| Compound | Space group | Case | Method | Remark | Result | observed |
|---|---|---|---|---|---|---|
| TiSiO₄ | P2, #3 | (100) in-plane biaxial strain of +3% | PBEsol | doubtful | hole effective mass (harmonic mean over directions) 2.232 m0 | - |
| AuCuSn₈ | C222, #21 | +0.8% [010] uniaxial strain | PBE | doubtful | DOS within ~0.2 eV of EF 0.487 states/eV per atom | - |
| WMoO6 | P4cc | -2% biaxial strain in the (110) plane | PET-OMat-S (machine-learned potential) | - | elastic strain energy 9.416 meV atom⁻¹; avg. in-plane stress (+ = tension) -5.947 GPa | - |
| Ga₂NAs | P3m1, #156 | - | PBEsol | - | formation energy per atom -0.13 eV/atom | - |
| ZrNCl | - | sheet | PBEsol | - | conduction band minimum below the vacuum level 4.75 eV | - |
| Pt₅InP | P4/mmm, #123 | (110) in-plane biaxial strain of -1% | PBE | - | εzz (z normal to the (110) plane) 0.787 % | - |
| SiS₂ | I4̄2d, #122 | constrained to the GeS₂ lattice | PBE | without LO-TO splitting | highest optical phonon frequency at Γ 501 cm⁻¹ | unstrained SiS2 (bulk chain structure of edge-sharing tetrahedra, Ibam): highest zone-centre phonon = 630 cm⁻¹ (Raman) |
| InAlPSb | P3m1, #156 | (112̄0) in-plane biaxial strain of +0.75% | PBEsol | - | atomic volume 27.5 A^3/atom | - |
| LaLuAl₂O₆ | P4/mmm, #123 | under an applied pressure of 7.5 GPa | PBEsol | - | atomic volume 9.9 A^3/atom | - |
| MnCoNi₆ | P4/mmm, #123 | (001) in-plane biaxial strain of -0.8% | PBEsol | - | εzz (z normal to the (001) plane) 0.885 % | - |
| ilmenite-type CaSnO₃ | - | -0.5% [0001] uniaxial strain | rigid-ion Morse (force field) | - | atomic volume 13.3 A^3/atom | unstrained CaSnO3 (R-3): volume = 13.29 Å³/atom (diffraction) |
| RbNaBi₂F₈ | P2/m, #10 | - | PBEsol | - | atomic volume 16.7 A^3/atom | - |
| InCu₃O₂ | R3̄m, #166 | under an applied pressure of 7.5 GPa | PBEsol | - | atomic volume 13.9 A^3/atom | - |
| Sc₁₁IrCo₃ | Fm3̄m, #225 | - | PBE | - | atomic volume 19.4 A^3/atom | - |
| Sb₂O₃ | P3̄m1, #164 | - | r2SCAN+D3(BJ) | - | atomic volume 13.9 A^3/atom | Sb2O3 (Fd-3m): volume = 17.34 Å³/atom (diffraction) |
| CuH | P6₃mc, #186 | - | GW (G₀W₀@PBE) | - | theoretical band gap 0.86 eV | - |
| NbMoS3Se | P3m1 | - | PBE+D3(BJ) | - | formation energy per atom -0.99 eV/atom | - |
| TaSn₂S₃Se₃ | P3m1, #156 | - | PBE | - | DOS within ~0.2 eV of EF 0.243 states/eV per atom | - |
| SrPbSn₂O₆ | I4̄2m, #121 | -0.5% [110] uniaxial strain | PBE | - | hole effective mass (harmonic mean over directions) 1.474 m0; elastic strain energy 0.244 meV atom⁻¹; applied uniaxial stress (σ > 0 for tension) -0.936 GPa | - |
| MnNi | Amm2, #38 | +1% [010] uniaxial strain | optB88-vdW | - | net spin moment 0.00 μB per atom | - |
| GeTiO₄ | P3̄m1, #164 | P3̄m1 configuration, 62% heteroatomic pairs | rigid-ion Morse (force field) | - | energy relative to the P6̄m2 ordering 4.104 meV atom⁻¹ | - |
| Ni | - | - | AM05 | - | elastic modulus C12 182.3 GPa; elastic modulus C44 149.6 GPa; highest spin magnetic moment among all atomic sites 0.583 μ_B; Poisson's ratio from the Hill-averaged bulk and shear moduli 0.294; polycrystalline P-wave velocity 6.269 km/s; vt (polycrystal) 3.385 km/s | C12 = 151 GPa, C44 = 122 GPa (single crystal, 298 K, zero magnetic field), ordered moment = 0.6 μB (fcc, for Ni, 0 K, neutron diffraction), Poisson's ratio = 0.31 (fcc, 298 K), longitudinal speed of sound = 5814 m/s (polycrystal, hard), transverse speed of sound = 3 km/s (isotropic) |
| FeCoPtNi | Pmmm, #47 | (001) in-plane biaxial strain of -2% | PBEsol | - | net spin moment 1.38 μB per atom | unstrained Fe0.25Co0.25Ni0.25Pt0.25 (alloy, Fm-3m): saturation moment per atom = 1.456 μB (50 K, isothermal magnetization curve) |
| TaWC₂ | Pmm2, #25 | (001) in-plane biaxial strain of +2% | RPBE | - | theoretical band gap 0.00 eV | - |